Calculated properties

When a neutral S vacancy (V_S) in LuSBr (space group Pmmn, No. 59) (cell size N_atoms = 24) is calculated with HSE06+D3(BJ), the computed widest DOS gap near the Fermi level EF is 2.538 eV and the computed occupied-unoccupied gap is 1.254 eV. When a neutral S interstitial in NiSO4 (space group Cmcm) (48-atom cell) is calculated with HSE06 (remark: not the ground state), the computed widest DOS gap near the Fermi level EF is 3.259 eV, the computed occupied-unoccupied gap is 3.259 eV, the total magnetization of the cell is 16 μ_B and the maximum local spin moment is 1.779 μ_B. We ran HSE06 on LiNbO3-type ZnSnO₃ (space group R3c, No. 161) and found that its computed widest DOS gap near the Fermi level EF is 3.087 eV and its computed occupied-unoccupied gap is 3.087 eV. As measured, it has a band gap of 3.4 eV. When a neutral Se vacancy (V_Se) (site 2 of 4) in Na₂B₂Se₇ (space group P-1, No. 2) (cell size N_atoms = 44) is calculated with PBEsol, the computed widest DOS gap near the Fermi level EF is 1.310 eV and the computed occupied-unoccupied gap is 1.310 eV. We ran HISS+SOC on ordered Mg₀.₅Zn₀.₅Se (space group Cm, No. 8) (biaxial ε∥ = +0.8% in (10-10) ∥ {211}_cubic) and found that its computed widest DOS gap near the Fermi level EF is 3.012 eV and its computed occupied-unoccupied gap is 3.012 eV. We ran HSE06 on a neutral Nb vacancy (site 2 of 3) in TaNb3O10 (space group P1) (28-atom cell) and found that its computed widest DOS gap near the Fermi level EF is 4.074 eV, its computed occupied-unoccupied gap is 4.074 eV, its total magnetization of the cell is 1 μ_B and its maximum local spin moment is 0.414 μ_B. When Pb substituting for Al (Pb_Al) in GaAl₂BP₄ (space group Amm2, No. 38) (1 in every 8 substituted) is calculated with LDA, the computed widest DOS gap near the Fermi level EF is 0.405 eV and the computed occupied-unoccupied gap is 0.000 eV. When ordered Sn₀.₂₅Si₀.₂₅Ge₀.₅ (space group C222, No. 21) is calculated with DD-RSH-CAM, the computed widest DOS gap near the Fermi level EF is 0.712 eV and the computed occupied-unoccupied gap is 0.712 eV. We ran PBEsol+U+D3(BJ) on a neutral native O interstitial (Oᵢ) in Sr₂CdO₃ (strontium cadmium oxide) (space group Immm, No. 71) (cell size N_atoms = 30) and found that its computed widest DOS gap near the Fermi level EF is 1.886 eV and its computed occupied-unoccupied gap is 1.886 eV. When Sc substituting for Ta (Sc_Ta) in LaTaO₄ (lanthanum tantalum oxide) (space group Cmc2₁, No. 36) (1 in every 4 substituted) is calculated with AM05, the computed widest DOS gap near the Fermi level EF is 2.654 eV and the computed occupied-unoccupied gap is 0.237 eV. We ran AM05 on Cd substituting for Zn (Cd_Zn) in a sheet of SnZnSSe (1 in every 9 substituted) and found that its computed widest DOS gap near the Fermi level EF is 1.746 eV and its computed occupied-unoccupied gap is 1.746 eV. We ran GW (G₀W₀@r2SCAN) on neutral Zr on the Hf site (Zr_Hf) in ordered Hf₀.₅Zr₀.₂₅Ti₀.₂₅O₂ (space group C2/m, No. 12) (cell size N_atoms = 36) and found that its computed widest DOS gap near the Fermi level EF is 4.113 eV and its computed occupied-unoccupied gap is 4.113 eV. When Rb substituting for Cs in CsKPdH4 (space group I-4m2) (1 in 4) is calculated with PBEsol, the computed widest DOS gap near the Fermi level EF is 2.484 eV and the computed occupied-unoccupied gap is 2.484 eV. When Sb substituting for Cd in cubic CsCdCl3 (space group Pm-3m) (1 in 8) is calculated with HSE06, the computed widest DOS gap near the Fermi level EF is 3.025 eV and the computed occupied-unoccupied gap is 0.000 eV. Experiment gives undoped CsCdCl3 (P63/mmc) an optical gap of 4.75 eV (optical absorption). When neutral Ga on the Al site (Ga_Al) (site 1 of 2) in ordered In₀.₁₂₅Ga₀.₆₂₅Al₀.₂₅Sb (space group P1, No. 1) (cell size N_atoms = 32) is calculated with HSE12, the computed widest DOS gap near the Fermi level EF is 0.809 eV and the computed occupied-unoccupied gap is 0.809 eV. When ReGe₅N₆O₃ (space group P1, No. 1) (middle impurity pair) is calculated with HSE06, the computed widest DOS gap near the Fermi level EF is 2.023 eV, the computed occupied-unoccupied gap is 1.748 eV, the total magnetization of the cell is 2 μ_B, the maximum local spin moment is 0.461 μ_B and the defect–defect interaction energy (negative if attractive) is -0.241 eV.